Simulation summary

* LaK$_{3}$F$_{6}$ (P2$_{1}$/c): r²SCAN mean atomic volume 19.8 Å³ per atom
* CdSrGeS$_{4}$ (Ama2): r²SCAN mean atomic volume 24.8 Å³ per atom
* Ba4Ir3Ga (P-3m1): r²SCAN mean atomic volume 30.6 Å³ per atom
* BiSn$_{5}$U$_{2}$ (Pmmm): r²SCAN mean atomic volume 26.2 Å³ per atom
* ZnCdGeO$_{4}$ (I2$_{1}$2$_{1}$2$_{1}$): r²SCAN mean atomic volume 13.1 Å³ per atom
* NaCl-type neptunium phosphide: r²SCAN mean atomic volume 23.9 Å³ per atom
* In$_{2}$Ni$_{8}$Ac$_{2}$H (C2), NM calculation: r²SCAN mean atomic volume 15.5 Å³ per atom
* HfCu$_{2}$Te$_{3}$ (C2/m): r2SCAN+rVV10 mean atomic volume 24.5 Å³ per atom; vs measured: volume = 24.42 Å³/atom (diffraction)
* YLuO$_{2}$Br$_{2}$ (Pmma): r²SCAN mean atomic volume 20.7 Å³ per atom
* WTeO$_{6}$ (R$\bar{3}$): r2SCAN+D4 mean atomic volume 12.0 Å³ per atom
* strontium hydride fluoride (SrHF) (P4$_{2}$/mmc): r²SCAN mean atomic volume 16.3 Å³ per atom
* Rh$_{2}$BaB$_{2}$ (I4/mmm): r2SCAN+rVV10 mean atomic volume 17.3 Å³ per atom; vs measured: volume = 17.24 Å³/atom (diffraction)
* Rh$_{9}$Sc$_{3}$Ba$_{2}$ (Immm): r²SCAN mean atomic volume 19.0 Å³ per atom
* PbNi$_{2}$Tb$_{2}$Sb (P$\bar{4}$m2): r²SCAN mean atomic volume 21.9 Å³ per atom
* In$_{8}$Lu$_{2}$Cs (P4/mmm), NM calculation: PBE mean atomic volume 30.3 Å³ per atom
* Sn$_{3}$Ni$_{12}$Te$_{2}$ (Cmmm): r²SCAN mean atomic volume 13.9 Å³ per atom
* NOF (R-3m): r2SCAN+D4 mean atomic volume 15.0 Å³ per atom
* SrHI (P4/nmm): vdW-DF-cx mean atomic volume 25.0 Å³ per atom; vs measured: volume = 26.91 Å³/atom (diffraction)
* PdLi$_{2}$Cl$_{6}$ (R$\bar{3}$): vdW-DF-cx mean atomic volume 20.6 Å³ per atom
* ZnIn2Te2O10 (P42/mnm): HSE06+D3 mean atomic volume 11.6 Å³ per atom
* LuRbO$_{2}$ (R$\bar{3}$m): r²SCAN mean atomic volume 16.4 Å³ per atom; vs measured: volume = 15.98 Å³/atom (diffraction)
* CuDyBaTe$_{3}$ (Cmcm): r2SCAN+rVV10 mean atomic volume 30.7 Å³ per atom
* SrB$_{2}$C$_{2}$ (P4/mbm): r²SCAN mean atomic volume 11.9 Å³ per atom
* AlCu$_{3}$Tl$_{2}$Se$_{4}$ (P4$_{2}$/mcm): r2SCAN+rVV10 mean atomic volume 21.5 Å³ per atom
* AlBaGe (P$\bar{6}$m2): PBE mean atomic volume 28.7 Å³ per atom
* Sc$_{4}$Ba$_{3}$O$_{9}$ (R$\bar{3}$): r²SCAN mean atomic volume 14.4 Å³ per atom
* PtY (Pm$\bar{3}$m): r²SCAN mean atomic volume 21.1 Å³ per atom
* ZnSbAsO$_{6}$ (P312): r²SCAN mean atomic volume 10.8 Å³ per atom
* LaBSe$_{3}$ (Pna2$_{1}$): r2SCAN+rVV10 mean atomic volume 23.8 Å³ per atom
* AlGaS$_{3}$ (R$\bar{3}$m): r2SCAN+D4 mean atomic volume 19.9 Å³ per atom
* lithium metaphosphate (LiPO$_{3}$) (R3c): r²SCAN mean atomic volume 7.2 Å³ per atom; vs measured: LiPO3 (P21/c): volume = 11.91 Å³/atom (diffraction)
* NdSmNi4Si4 (P4/mmm): r²SCAN mean atomic volume 15.4 Å³ per atom